Computed values

With DFT-r2SCAN, we obtain for orthorhombic AlFePt2(001) surface in Pmmn an E_ads(O) from r2SCAN of -0.13 eV, an E_ads(C) from r2SCAN of 3.28 eV and a r2SCAN-calculated ΔΔE_ads(C − O) of 3.41 eV.
Calculations on the (110) surface of NiGaSn in F-43m (no spin) with DFT-r2SCAN yield a surface formation energy of 1.05 J/m2.
Calculations on triclinic V4CrAl4Ga2SiO24 in P1 with DFT-r2SCAN yield a mass density of 3.56 g cm⁻³, a formation energy ΔE_cp relative to the most competing phases of 26 meV/atom and a cohesive energy (E_coh) of 5.81 eV per atom.
Calculations on Nb17V16Ge15 in Cm with DFT-r2SCAN yield a formation energy from the elements of -0.46 eV per atom.
With r2SCAN+rVV10, we obtain for tetragonal Ag4Tl5LiS10 in I-4 an average volume per atom of 24.9 Å3/atom.
With r2SCAN+rVV10, we obtain for BiI3 in Cmcm an average volume per atom of 39.9 Å3/atom. As measured, BiI3 (R-3) has a volume of 42.23 Å³/atom (diffraction).
Calculations on monoclinic Cu5Pt8Li2 in P2/m with DFT-r2SCAN yield a shear modulus G of 75 GPa and a Young's modulus (Y) of 200 GPa.
Calculations on tetragonal IrSc2ThBaGeN in P4/nmm with DFT-r2SCAN yield a mass density of 7.84 g cm⁻³, a formation energy ΔE_cp relative to the most competing phases of 64 meV/atom, a cohesive energy (E_coh) of 5.74 eV per atom and a DOS at the Fermi level of 0.34 per eV per atom.
Calculations on trigonal Sn2LiTe3 in P-3m1 with r2SCAN+rVV10 yield a shear modulus G of 18 GPa and a Young's modulus (Y) of 47 GPa.
With the study of a defect in DD-RSH-CAM (with r2SCAN's lattice and size correction), we obtain for Hf on Ta's site in Li7TaO6 in R3 a donor level below the CBM (DD-RSH-CAM) of 5.73 eV, an acceptor charge transition level (CTL) of the defect above E_V in DD-RSH-CAM of 2.64 eV and a DD-RSH-CAM depth of the defect's deepest level from the nearer band edge of 2.64 eV.
Calculations on hexagonal Ni13Er3B2 in P6/mmm with DFT-r2SCAN (remark: 4f moments left out; the magnetic order is undecided) yield a total magnetic moment per atom of 0.00 μB per atom.
With DFT-r2SCAN, we obtain for cubic CoFe7 in Im-3m a formation energy from the elements of -0.06 eV per atom.